1. scheelite-type barium tungstate, gallium on the tungsten site (GaW), 1 in 4: DFT-r2SCAN lattice constant a 5.657 Å, cell length c 12.74 Å, average nearest-neighbor distance at the 4-coordinate dopant site 1.847 Å, volume change per atom 0.744 %
2. Ni1 Pt6 W1 (space group P4/mmm, #123), iridium on the platinum site (IrPt) (next to 8 Pt and 4 W), 1 in 24: DFT-r2SCAN lattice constant a 3.915 Å, cell length c 7.711 Å, average nearest-neighbor distance at the 12-coordinate dopant site 2.736 Å, volume change per atom -0.239 %
3. rhombohedral potassium niobium oxide (space group R3m, #160), manganese on the niobium site (MnNb), 1 in 7: DFT-PBEsol lattice constant a 5.596 Å, cell length c 6.852 Å, average nearest-neighbor distance at the 6-coordinate dopant site 1.914 Å, volume change per atom -3.439 %
4. I6 Li2 Te1, two-dimensional crystal: DFT-PBEsol lattice constant a 7.205 Å, vertical distance between the top and bottom atoms 3.385 Å
5. Co3 Mo2 Rh3 (space group P-6m2, #187), copper on the cobalt site (CuCo), 1 in 9: DFT-r2SCAN lattice constant a 5.327 Å, cell length c 4.253 Å, average nearest-neighbor distance at the 12-coordinate dopant site 2.658 Å, volume change per atom 0.551 %
6. Cd2 P2 Ra1 (space group P-3m1, #164): DFT-HSE06 lattice constant a 4.451 Å, cell length c 7.781 Å, theoretical density 6.378 g/cm³, average nearest-neighbor distance 2.814 Å, minimum interatomic distance 2.683 Å
7. beta-lutetium pyrosilicate, chromium on the silicon site (CrSi), 1 in 6: DFT-HSE06 lattice constant a 6.726 Å, b-axis length 8.922 Å, cell length c 4.787 Å, average nearest-neighbor distance at the 4-coordinate dopant site 1.757 Å, volume change per atom 1.233 %
8. Ta3TiV2C6 (space group P3m1), Ge substituting for C (site 2 of 6), 1 in 24: DFT-r2SCAN lattice constant a 3.108 Å, cell length c 15.09 Å, average nearest-neighbor distance at the 6-coordinate dopant site 2.394 Å, volume change per atom 2.595 %
9. hexagonal La2O3 (space group P-3m1), Br substituting for O (4-fold site), 1 in 27: DFT-r2SCAN lattice constant a 4.008 Å, cell length c 6.144 Å, average nearest-neighbor distance at the 4-coordinate dopant site 2.848 Å, volume change per atom 4.017 %
10. Li1 Mg1 Pd1 Sn1 (space group F-43m, #216): DFT-r2SCAN lattice constant a 6.457 Å; vs experiment: a = 6.412 Å (powder X-ray diffraction)
11. Co1 Ru3 Sc4 (space group Fmmm, #69): DFT-r2SCAN lattice constant a 6.344 Å, b-axis length 6.365 Å, cell length c 12.71 Å, theoretical density 7.012 g/cm³, average nearest-neighbor distance 2.746 Å, average bond length from Co to its 8 closest atoms 2.749 Å
12. Ag2 B1 In1 Se4 (space group I-4, #82): DFT-HSE06 lattice constant a 5.938 Å, cell length c 10.69 Å
13. ilmenite-type CuVO₃ (space group R-3, #148), lead on the vanadium site (Pb_V), 1 in 8: DFT-r2SCAN lattice constant a 5.019 Å, cell length c 14.02 Å, average nearest-neighbor distance at the 3-coordinate dopant site 2.109 Å, volume change per atom 3.390 %
14. zinc-blende magnesium selenide, tellurium on the selenium site (TeSe), 1 in 27: DFT-r2SCAN lattice constant a 5.966 Å, average nearest-neighbor distance at the 4-coordinate dopant site 2.737 Å, volume change per atom 0.958 %
15. Fe2Co3Ni4 (space group C2/m): DFT-r2SCAN lattice constant a 10.87 Å, b-axis length 3.343 Å, cell length c 5.696 Å, theoretical density 8.838 g/cm³, average nearest-neighbor distance 2.434 Å, β (conventional cell) 108.2 deg
16. 2H-TaS2 (space group P63/mmc), Cl substituting for S, 1 in 16: r2SCAN+D3(BJ) lattice constant a 3.318 Å, cell length c 12.17 Å, average nearest-neighbor distance at the 3-coordinate dopant site 2.585 Å, volume change per atom 0.532 %